formula	symmetry	system	measured	method	remark	result
GaBAs2	No. 115	+2.4% isotropic strain within the (001) plane	-	GGA-PBEsol	-	bulk modulus 85 GPa
CaGa2	R-3m	-	-	AM05	-	volume 23.9 Å³/atom
ScGa2AlN4 (scandium gallium aluminum nitride)	No. 65	-	-	PET-OMAD-S (machine-learned potential)	-	shear modulus (Hill average) 138.5 GPa; Young's modulus (Hill average) 342.9 GPa; Poisson's ratio (Hill average) 0.238; longitudinal speed of sound in a polycrystal 8.348 km/s; transverse speed of sound in a polycrystal 4.895 km/s; elastic Debye temperature 760.1 K
TaWSi (tantalum tungsten silicide)	No. 156	-	-	r2SCAN meta-GGA	-	energy of formation 0.25 eV/atom
L21 TiNi2Sn	-	at the lattice parameters of ScNi2Sn	unstrained TiNi2Sn (Heusler, Fm-3m): band gap = 0 eV (a metal, no gap)	DFT-LDA	-	computed band gap 0.00 eV
Y2C (yttrium carbide)	No. 166	-	-	LDA (VWN)	-	density of states within about 0.2 eV of the Fermi level 0.945 states/eV per atom; mean Fermi velocity 2.301 10⁵ m/s
antifluorite Na2S	No. 225	-	-	GGA-PBEsol	without LO-TO splitting	top optical phonon 205 cm-1
Mg2Ge (magnesium germanide)	No. 140	-	-	GGA-PBEsol	-	density of states within about 0.2 eV of the Fermi level 0.392 states/eV per atom; Drude plasma energy (mean over directions) 6.865 eV; Drude plasma energy (in the basal plane) 5.333 eV; Drude plasma energy (along c) 9.193 eV; resistivity times mean free path, ρλ (mean over directions) 11.05 10⁻¹⁶ Ω m²; resistivity times mean free path, ρλ (in the basal plane) 15.38 10⁻¹⁶ Ω m²
B1 CaSe	-	at a pressure of 1.5 GPa	-	MACE-MPA-0 (machine-learned potential)	-	volume 25.9 Å³/atom
AlB2-type TiB2	P6/mmm	at 1.5 GPa	-	r2SCAN meta-GGA	-	resistivity times mean free path, ρλ (along c) 27.65 10⁻¹⁶ Ω m²
Zn3CdS4 (zinc cadmium sulfide)	No. 215	-	-	PET-OMAD-S (machine-learned potential)	-	shear modulus (Hill average) 28.56 GPa; Young's modulus (Hill average) 75.59 GPa; highest zone-centre vibration of the computed cell 318.2 cm⁻¹; energy of mixing from ZnS and CdS in the F-43m structure 14.13 meV/atom; Poisson's ratio (Hill average) 0.323; longitudinal speed of sound in a polycrystal 4.975 km/s
AlB2-type TaB2	No. 191	-	volume = 8.93 Å³/atom (diffraction)	PET-OMAD-S (machine-learned potential)	-	volume 9.0 Å³/atom